Q: What does r²SCAN+D3(BJ)-ATM give for La4Ti4SiGeO18 [Cm]?
A: The volume is 12.5 Å³ per atom.

Q: What does PET-OMat-S (machine-learned potential) give for RbAuS2 [Pmmm, no. 47] (remark: without LO-TO splitting)?
A: The top optical phonon is 318 cm⁻¹.

Q: What does PET-OMat-S (machine-learned potential) give for Ba4Pt2ZnCuSb4 [Imm2, no. 44] (under uniaxial strain of -2% in the [001] direction)?
A: The volume is 30.6 Å³ per atom.

Q: What does DFT-PBEsol give for Sr2Ta2O7 [Cmcm] (at 15 GPa)?
A: The volume is 12.5 Å³ per atom.
In experiments on Sr2Ta2O7 (Cmc21) at ambient pressure, the volume is 13.84 Å³/atom (diffraction).

Q: What does DFT (LDA) give for Mg2PtSn [P4/mmm]?
A: The energy of formation is -0.52 eV per atom.

Q: What does r²SCAN-L give for AgCuGa2O4 [P-6m2, no. 187]?
A: The mean electron mass is 0.44 electron masses.

Q: What does r²SCAN+D4 give for BeNa2SiSe4 [I-4, no. 82]?
A: The mean electronic relative permittivity is 4.798, the long-wavelength refractive index (mean over directions) is 2.190 and the birefringence (extraordinary less ordinary index) is -0.012.

Q: What does DFT (r2SCAN) give for Rb2NaCaF6 [Fm-3m] (at 6 GPa)?
A: The lattice constant a is 8.505 Å, the density is 3.757 g/cm³ and the mean distance to the nearest neighbour is 2.288 Å.

Q: What does DFT (LDA) give for tantalum(IV) sulfide [R-3m, no. 166]?
A: The density of states within about 0.2 eV of the Fermi level is 0.531 states/eV per atom and the mean Fermi velocity is 5.021 10⁵ m/s.

Q: What does PBEsol+DMFT give for Ru2Ir [P-6m2]?
A: The largest lasting moment of a d shell in the paramagnet is 0.110 μB, the largest instantaneous moment of a d shell is 1.585 μB and the mass enhancement of the quasiparticles is 1.124.

Task: estimate the MACE-MPA-0 (machine-learned potential) result for TaAuCo [P63/mmc].
Answer: shear modulus (Hill average) 63.52 GPa, Young's modulus (Hill average) 174.4 GPa, elastic constant C11 314.2 GPa, elastic constant C12 207.2 GPa, elastic constant C13 163.6 GPa and elastic constant C33 364.8 GPa

Q: What does BEEF-vdW give for La2Y2PSbBi2 [P2/m, no. 10]?
A: The volume is 31.9 Å³ per atom.

Q: What does DD-PBE0 give for ZnAl2O4 spinel [Fd-3m] (-1% biaxial strain in the (001) plane)?
A: The calculated smallest direct gap is 7.221 eV.

Q: What does OFR2 give for Au5Ni [P4/mmm, no. 123] (using the Pt5Ni cell parameters)?
A: The density of states within about 0.2 eV of the Fermi level is 0.425 states/eV per atom.

Q: What does DFT-PBEsol give for B2AsSb [R3m] (+1.6% biaxial strain in the (0001) plane)?
A: The calculated smallest direct gap is 1.137 eV.

Q: What does DFT (r2SCAN) give for wurtzite zinc(II) sulfide [P6_3mc, no. 186] (under uniaxial strain of -4.5% in the [1-100] direction)?
A: The calculated smallest direct gap is 2.652 eV.
In experiments on unstrained ZnS (2H, P63mc), the band gap is 3.91 eV (2 K, gap at Gamma).

Task: estimate the DFT-PBEsol result for In4AuSbAs4 [Imm2, no. 44].
Answer: transverse speed of sound in a polycrystal 1.408 km/s and elastic Debye temperature 155.4 K

Q: What does vdW-DF give for Ca2Na2SeTeF2 [P4mm, no. 99]?
A: The energy of formation is -2.39 eV per atom.

Q: What does rVV10 give for Ga2Al3O8 [C2/m, no. 12] (remark: doubtful: it includes the strain energy of another functional's geometry)?
A: The energy of formation is -2.55 eV per atom.

Task: estimate the DFT-PBEsol result for GeSi5 [P3m1, no. 156] (-2.25% biaxial strain parallel to (0001)).
Answer: energy relative to the unstrained cell 14.15 meV/atom and mean in-plane stress, positive in tension -5.090 GPa

Q: What does SevenNet-l3i5 (machine-learned potential) give for La2S2HF [P-6m2, no. 187]?
A: The energy of formation is -2.35 eV per atom.

Task: estimate the PET-OMat-S (machine-learned potential) result for Ta3VRh4 [I4/mmm, no. 139] (remark: without LO-TO splitting).
Answer: top optical phonon 216 cm⁻¹

Task: estimate the DFT (LDA) result for rhenium diboride [R-3m, no. 166] (+1.6% biaxial strain parallel to (10-10)).
Answer: density of states within about 0.2 eV of the Fermi level 0.299 states/eV per atom

Task: estimate the PET-OMat-S (machine-learned potential) result for Ag3TlTiS4 [P-43m, no. 215].
Answer: energy of formation -0.59 eV per atom

Task: estimate the DFT-PBEsol result for FrGaO2 [I-42d] (-1.2% biaxial strain in the (001) plane).
Answer: static permittivity 13.8

Q: What does DFT (r2SCAN) give for Ag2SnSTe2 [P3m1]?
A: The lattice constant a is 4.074 Å, the lattice constant c is 10.16 Å, the density is 7.067 g/cm³ and the mean distance to the nearest neighbour is 2.862 Å.

Q: What does TPSS give for BaCa2Br6 [P-31m]?
A: The mean electron mass is 0.36 electron masses.

Q: What does DFT-PBEsol give for NdIrSi3 [I4mm]?
A: The lowest optical phonon at the zone centre (negative if imaginary) is 112.8 cm⁻¹.

Task: estimate the r²SCAN+SOC result for SrAg3Ga2 [P6/mmm].
Answer: volume 20.8 Å³ per atom

Task: estimate the DFT-PBEsol result for MgCu2SiSe4 [Pmn2_1, no. 31] (remark: doubtful).
Answer: mean electronic relative permittivity 8.399 and long-wavelength refractive index (mean over directions) 2.898

Task: estimate the DFT-PBEsol result for SrAg2Te2 [P-3m1] (remark: doubtful).
Answer: static permittivity 14.6

Task: estimate the DFT-PBEsol result for Li3Mg2BiO6 [C2/m] (remark: without LO-TO splitting).
Answer: top optical phonon 567 cm⁻¹